DFT results

With PBEsol, we obtain for TiO2 (space group Fd-3m, #227) a calculated Eg of 3.33 eV. As measured, TiO2 (phase not stated) has a band gap of 3.1 eV (approximate).

Calculations on TiSnPb2O6 (space group P21/c, #14) with PBEsol (remark: without LO-TO splitting) yield a highest Γ-point phonon frequency of 746 cm^-1.

Calculations on Ge2InGaTe5 (space group P3m1, #156) with revPBE yield a calculated Eg of 0.00 eV.

With PBEsol, we obtain for ZnMg7Se8 (space group Cmmm, #65) (remark: doubtful) a low-frequency dielectric constant of 23.0.

With PBEsol, we obtain for Ga5InP3As3 (space group P3m1, #156) an electron band mass of 0.03 m_e.

Calculations on Ga2TeSe (space group P-6m2, #187) (at 4 GPa) with PBE+D3(BJ) yield a calculated min. direct gap of 0.232 eV. When GaTe0.5Se0.5 (alloy, monoclinic, C2/m) is measured, the band gap is 1.8 eV (nanostructure, photoluminescence).

Calculations on Hf2GeSiO8 (space group I-4m2, #119) with B3LYP yield a calculated Eg of 7.16 eV.

With r2SCAN, we obtain for RbN2 (space group I4/mmm, #139) (-1.5% biaxial strain in the (100) plane) a mean atomic volume of 21.1 A^3/atom.

Calculations on NiAs-type CoAs with PBE yield a formation energy of -0.26 eV atom⁻¹. In experiments on CoAs (Pnma), the formation enthalpy is -40.6 kJ/mol (298.15 K).

With LDA+U, we obtain for Ti2WHfO8 (space group Pmm2, #25) a density of states N(E) averaged over approximately EF ± 0.4 eV of 0.133 states/eV per atom.

With optB86b-vdW, we obtain for FeMgO2 (space group R-3m, #166) (+3% uniaxial strain along [1-100], other dimensions held) a calculated Eg of 0.00 eV.

Calculations on CdMgGeSiO6 (space group R3, #146) (-1.5% biaxial strain in the (0001) plane) with PET-MAD-S 1.6 (machine-learned potential) yield a ΔE vs. the undeformed cell of 7.050 meV atom⁻¹ and an average in-plane stress (tensile positive) of -7.625 GPa.

With LDA, we obtain for MnCrSe2 (space group P-3m1, #164) (at 5 GPa) (remark: not the ground state) a density of states N(E) averaged over approximately EF ± 0.2 eV of 0.583 states/eV per atom, a spin polarization near EF of -34.25 % and a highest spin moment of any atom of 3.648 μ_B.

With PBEsol+D3(BJ), we obtain for orthorhombic CuSe a density of states N(E) averaged over approximately EF ± 0.4 eV of 0.361 states/eV per atom.

Calculations on Bi3Sr2Rb5 (space group I4/mmm, #139) with PBEsol yield a mean atomic volume of 46.2 A^3/atom.

With HSE06@PBE, we obtain for wurtzite ZnTe a calculated Eg of 1.94 eV. When ZnTe (P63mc) is measured, the band gap is 2.3 eV (nanostructure, micro-photoluminescence of single nanowires at room temperature).

Calculations on VPtSSe3 (space group P3m1) with PBEsol yield a net magnetic moment μ of 0.21 Bohr magnetons per atom.

With LDA, we obtain for B1 TaC (+1% uniaxial strain along [111]) a density of states N(E) averaged over approximately EF ± 0.2 eV of 0.327 states/eV per atom and an average band velocity magnitude at EF of 9.251 10⁵ m/s.

Calculations on Nb2Zr (space group Fd-3m, #227) with SCAN yield a density of states N(E) averaged over approximately EF ± 0.2 eV of 1.827 states/eV per atom.

Calculations on YGaIn2N4 (space group Cm, #8) with PET-OMat-S (machine-learned potential) yield a formation energy of -0.43 eV atom⁻¹.

With SevenNet-l3i5 (machine-learned potential), we obtain for Co5Ge2Si3 (space group P4/mmm) (+1% biaxial strain in the (001) plane) a mean atomic volume of 11.5 A^3/atom.

With LDA, we obtain for MgCo6P4 (space group P-6m2) (+2% uniaxial strain along [0001]) a density of states N(E) averaged over approximately EF ± 0.4 eV of 0.592 states/eV per atom.

Calculations on Zr2LaKO6 (space group Fm-3m, #225) with vdW-DF-C09 (remark: doubtful: it includes the strain energy of another functional's geometry) yield a formation energy of -3.38 eV atom⁻¹.

Calculations on SnTiS2Se2 (space group P3m1, #156) with LAK (remark: doubtful: the gap is so narrow that the bands may be inverted) yield a hole effective mass mh* harmonically averaged over directions of 0.614 m_e.

Calculations on Ir5Ru (space group C2/m, #12) (-2.4% uniaxial strain along [001]) with r2SCAN yield a mean atomic volume of 13.9 A^3/atom.

Calculations on Cr2CuS2Te2 (space group Cm, #8) (-0.75% biaxial strain in the (100) plane) with PBEsol yield a mean atomic volume of 19.5 A^3/atom.

Calculations on MgCd3S2Se2 (space group Cm) (-3% biaxial strain in the (001) plane) with PBEsol yield an electron band mass of 0.12 m_e.

With SevenNet-0 (machine-learned potential), we obtain for WTeO6 (space group P4/mmm) (at 15 GPa) a mean atomic volume of 13.2 A^3/atom.

With PET-OMat-S (machine-learned potential), we obtain for Ni4ScNaSi2 (space group P-6m2, #187) a lowest q = 0 optical phonon frequency ν_opt (minus sign if imaginary) of 71.47 cm^-1.

With PET-OMAD-S (machine-learned potential), we obtain for zinc-blende BAs a mean atomic volume of 13.6 A^3/atom. In the lab, BAs (F-43m) shows a volume of 13.63 Å³/atom (diffraction).

With PBE, we obtain for AlSc4Y2N7 (space group Imm2, #44) (+1% uniaxial strain along [100]) a ΔE vs. the undeformed cell of 1.235 meV atom⁻¹ and a σ (uniaxial, tension positive) of 3.383 GPa.

Calculations on Ti2VPtSi4 (space group Pm) (at 4 GPa) with PBEsol yield a lattice parameter along the a axis of 4.662 Å, a unit-cell edge length b of 3.623 Å, a lattice parameter c of 6.681 Å, a ρ of 6.762 g/cm³, an average nearest-neighbor distance ⟨dNN⟩ of 2.438 Å and a mean bond length between the V site and its 11 nearest neighbours of 2.682 Å.